Simulation summary

Crystal & Symmetry & System & experiment & Theory & Remark & Result \\
\hline
Rh$_4$Sn & I4/m & - & - & PBE & - & formation energy -0.19 eV/atom \\
Cs2V2HBr5 & Amm2 & - & - & r2SCAN+U & - & largest atomic moment 2.56 μB; magnetisation 0.00 T \\
LiHf$_2$Mo & Fm$\bar{3}$m & - & - & r2SCAN & - & magnetic moment 0.00 μB/atom \\
titanium trichloride (TiCl$_3$) & P$\bar{1}$ & - & - & r2SCAN+U & the magnetic order is undecided & largest atomic moment 0.82 μB; magnetisation 0.00 T; lead of parallel spins over the best other order 0.0 meV per magnetic atom \\
NbBS & R3m & - & - & r2SCAN+rVV10 & - & magnetic moment 0.00 μB/atom \\
LiMn$_2$BO$_4$ & I$\bar{4}$2m & - & - & HSE06 & - & computed least direct gap 4.42 eV \\
K$_2$NaAlAs$_2$ & Ibam & - & - & r2SCAN+rVV10 & - & formation energy -0.73 eV/atom \\
TlCdCl3 & Pnma & - & volume = 26.44 Å³/atom (diffraction) & r2SCAN+rVV10 & - & volume 25.7 Å³/atom \\
BaCa & P4/mmm & - & - & r2SCAN & - & volume 54.5 Å³/atom \\
zinc tin phosphide (ZnSnP$_2$) & Pmc2$_1$ & - & ZnSnP2 (chalcopyrite, I-42d): band gap = 1.45 eV, density = 4.53 g/cm³ (from lattice constants) & HSE06 & - & computed least direct gap 1.41 eV; density 4.49 g/cm³; energy above competing phases 9 meV/atom \\
antiperovskite Fe$_3$PdN & - & transition: Curie & - & PBE force theorem, mean field & - & mean-field Curie temperature by the force theorem 1308 K \\
Y$_3$SnBr$_5$ & C2/m & - & - & HSE06 & - & computed least direct gap 0.61 eV \\
NaBaAu$_2$Sb$_2$ & P$\bar{3}$m1 & - & - & r2SCAN+rVV10 & - & bulk modulus 38 GPa \\
Cs$_2$CaCrF$_6$ & P4/mmm & - & - & r2SCAN+U & - & magnetic moment 0.00 μB/atom \\
NiTcO$_3$ & R$\bar{3}$ & double counting: following, kelvin: 600 & - & PBEsol+DMFT at 600 K, paramagnetic & - & paramagnet's gap by DMFT 1.0 eV; paramagnet's largest lasting local moment along one axis by DMFT 2.6 μB; largest instantaneous local moment along one axis by DMFT 2.81 μB \\
Zr3Ti2Cu3H & P63/mcm & - & - & r2SCAN & - & formation energy -0.18 eV/atom \\